DFT results

1. KScW₂O₈ (C2/m): HSE06 volume 12 Å³ per atom
2. MnIn₆Bi₂ (Amm2): r2SCAN+rVV10 volume 26 Å³ per atom
3. langasite-type Ba₃Zn₃(TeO₆)(PO₄)₂: HSE06 volume 14 Å³ per atom; vs measured: volume 14.28 Å³/atom (293 K, diffraction)
4. hexagonal BaTiS₃ (P6₃/mmc): r2SCAN+rVV10 volume 23 Å³ per atom; vs measured: volume 22.92 Å³/atom (diffraction)
5. CdGaPS (Pca2₁): r2SCAN volume 23 Å³ per atom
6. orthorhombic perovskite NdCoO₃: r2SCAN volume 11 Å³ per atom; vs measured: NdCoO3 (Pm-3m): volume 10.72 Å³/atom (diffraction)
7. Hg4TeS3 (I-42m): r2SCAN+rVV10 volume 28 Å³ per atom
8. Pb₂In₃Cl₇ (Cmc2₁): r2SCAN volume 33 Å³ per atom
9. BaCaTi2O6 (Amm2): HSE06 volume 12 Å³ per atom
10. TaMn₃Pd₁₂ (I4/mmm): r2SCAN volume 15 Å³ per atom
11. Rb₃PdO₂ (Pnnm): r2SCAN volume 25 Å³ per atom
12. Ca₂CoRu₃Si₄ (P4̄m2): r2SCAN volume 16 Å³ per atom
13. RhCu₄ (R3̄m): r2SCAN volume 12 Å³ per atom
14. tetragonal tungsten bronze Ba₃Nb₅O₁₅: r2SCAN volume 14 Å³ per atom
15. SmTaO4 (P2/c): r2SCAN volume 13 Å³ per atom
16. Sc6BeTe2 (P-62m): r2SCAN+rVV10 volume 22 Å³ per atom